First-principles data

hexagonal diamond Si was studied in SCC-DFTB (tight binding), where its electron effective mass equals 0.10 electron masses. Experiment gives Si (Fd-3m) an electron mass of 0.26 mₑ (a conductivity mass). Within PBE+D3(BJ), PtVSe4 (C2/m, no. 12) is found to have a lattice constant a of 12.38 Å, a lattice constant b of 3.555 Å, a lattice constant c of 6.299 Å, a density of 7.791 g/cm³, a mean distance to the nearest neighbour of 2.509 Å and a β of the conventional cell of 120.2 °. Within rev-vdW-DF2, GeBi4Te7 (P-3m1, no. 164) (-3% biaxial strain parallel to (0001)) is found to have a lattice constant a of 4.263 Å, a lattice constant c of 24.90 Å, a density of 7.635 g/cm³, a mean distance to the nearest neighbour of 3.053 Å, a shortest distance from Ge to its first shell of neighbours of 2.986 Å and a longest distance from Ge to its first shell of neighbours of 2.986 Å. Experiment gives unstrained GeBi4Te7 (trigonal, P-3m1) a = 4.348 Å and a density of 7.638 g/cm³ (from X-ray cell). Within DFT-LDA, Ge3N4 (I-43d, no. 220) is found to have a volume of 11.2 Å³ per atom. Cd3F2Br4 (I4/mmm) (at 4.5 GPa) was studied in HSE06@PBE, where its theoretical band gap equals 3.17 eV. Within GGA-PBEsol, Hg3BeS3Se (R3m, no. 160) is found to have a volume of 23.3 Å³ per atom. Cu2AgNi (P-3m1, no. 164) was studied in WC, where its volume equals 12.6 Å³ per atom. Within GGA-PBEsol, AuInS2 (P3m1) is found to have a volume of 24.3 Å³ per atom. ZnHgSeTe (R3m, no. 160) was studied in Stillinger-Weber (force field) (remark: without LO-TO splitting), where its highest zone-center phonon equals 291 cm⁻¹. α-HgS was studied in r2SCAN+D3(BJ), where its electron effective mass equals 0.55 electron masses. In experiments on HgS (zinc blende, F-43m), the electron mass is 0.05 m_e. Within GGA-PBEsol, Cu3Ni2 (C2/m, no. 12) (+0.75% biaxial strain parallel to (100)) is found to have a theoretical band gap of 0.00 eV. Within GGA-PBEsol, γ-Nb4N3 (I4/mmm) (-3.6% biaxial strain in the (001) plane) is found to have a lattice constant a of 4.196 Å, a lattice constant c of 8.711 Å, a density of 8.959 g/cm³, a mean distance to the nearest neighbour of 2.098 Å, a shortest distance from N to its first shell of neighbours of 2.098 Å and a longest distance from N to its first shell of neighbours of 2.180 Å. As measured, unstrained Nb4N3 (γ, I4/mmm) has a = 4.386, c = 8.683 Å. As measured, unstrained NbN0.75 (alloy, γ, I4/mmm) has a density of 8.32 g/cm³ (pycnometric). Fe2CoPd (P4/mmm) was studied in EAM (force field), where its shear modulus (Hill average) equals 49.86 GPa, its Young's modulus (Hill average) equals 135.3 GPa, its elastic constant C11 equals 186.3 GPa, its elastic constant C12 equals 142.6 GPa, its elastic constant C13 equals 142.1 GPa and its elastic constant C33 equals 190.5 GPa. Within GGA-PBE, SnTiPb2O6 (Pmm2, no. 25) (+0.75% biaxial strain parallel to (100)) (remark: doubtful) is found to have a hole mass (harmonic mean over directions) of 0.653 m_e. Within r²SCAN, FeMnSr2O6 (Fm-3m, no. 225) (remark: doubtful) is found to have a density of states within about 0.2 eV of the Fermi level of 0.203 states/eV per atom and a spin polarisation near the Fermi level of 9.17 %. Within GGA-PBEsol, a two-dimensional (2D) nanosheet of AgBr is found to have an electron affinity of 4.56 eV.